{"formula": "zircon-type LuVO4", "sg": "I41/amd", "xc": "r²SCAN", "length of lattice vector a [Å]": 7.016, "lattice constant c [Å]": 6.215, "calculated density [g/cm^3]": 6.294, "average distance from each atom to its closest neighbor [Å]": 1.795, "shortest O–X distance (X in the first shell) [Å]": 1.705, "distance from oxygen to the furthest atom in its first coordination sphere [Å]": 1.705, "measured": "a = 7.023, c = 6.231 Å (powder XRD at ambient conditions), density 6.266 g/cm³ (zircon-type, single crystal, 296 K, X-ray density, single-crystal X-ray diffraction)"}
{"formula": "ordered Mg0.5Zn1.5Cu", "sg": "Cmmm", "xc": "r²SCAN", "length of lattice vector a [Å]": 4.992, "unit-cell edge length b [Å]": 8.631, "lattice constant c [Å]": 4.101, "calculated density [g/cm^3]": 6.531, "average distance from each atom to its closest neighbor [Å]": 2.561, "average nearest-neighbor distance around Cu (CN = 6) [Å]": 2.506}
{"formula": "Zn4InGaO7 (zinc indium gallium oxide)", "sg": "P6_3/mmc", "xc": "r²SCAN", "length of lattice vector a [Å]": 3.279, "lattice constant c [Å]": 32.84, "calculated density [g/cm^3]": 6.061, "average distance from each atom to its closest neighbor [Å]": 1.970, "shortest Zn–X distance (X in the first shell) [Å]": 1.957, "distance from zinc to the furthest atom in its first coordination sphere [Å]": 1.990, "measured": "a = 3.284, c = 32.89 Å ((1,4)-type)"}
{"formula": "LuGaTe3 (lutetium gallium telluride)", "sg": "Cmc2_1", "xc": "r²SCAN+D3(BJ)", "length of lattice vector a [Å]": 4.217, "unit-cell edge length b [Å]": 22.30, "lattice constant c [Å]": 6.999, "calculated density [g/cm^3]": 6.332, "average distance from each atom to its closest neighbor [Å]": 2.689, "average nearest-neighbor distance around Lu (CN = 6) [Å]": 3.006}
{"formula": "ordered Hg0.25Cd0.75S0.25Te0.75", "sg": "R3m", "xc": "r²SCAN", "length of lattice vector a [Å]": 4.524, "lattice constant c [Å]": 44.28, "calculated density [g/cm^3]": 6.047, "average distance from each atom to its closest neighbor [Å]": 2.728}
{"formula": "LaScC (lanthanum scandium carbide)", "sg": "Pmmn", "xc": "r²SCAN", "length of lattice vector a [Å]": 3.562, "unit-cell edge length b [Å]": 4.623, "lattice constant c [Å]": 8.504, "calculated density [g/cm^3]": 4.646, "average distance from each atom to its closest neighbor [Å]": 2.395}
{"formula": "Sc3SeS2", "sg": "Immm", "xc": "r²SCAN", "length of lattice vector a [Å]": 3.742, "unit-cell edge length b [Å]": 5.289, "lattice constant c [Å]": 11.26, "calculated density [g/cm^3]": 4.144, "average distance from each atom to its closest neighbor [Å]": 2.590}
{"formula": "MnRe3Ga4Si4 (manganese rhenium gallium silicide)", "sg": "I4mm", "case": "+3% [110] uniaxial strain", "xc": "r²SCAN", "length of lattice vector a [Å]": 4.520, "lattice constant c [Å]": 15.88, "calculated density [g/cm^3]": 10.29, "average distance from each atom to its closest neighbor [Å]": 2.531, "shortest Ga–X distance (X in the first shell) [Å]": 2.566, "distance from gallium to the furthest atom in its first coordination sphere [Å]": 3.255}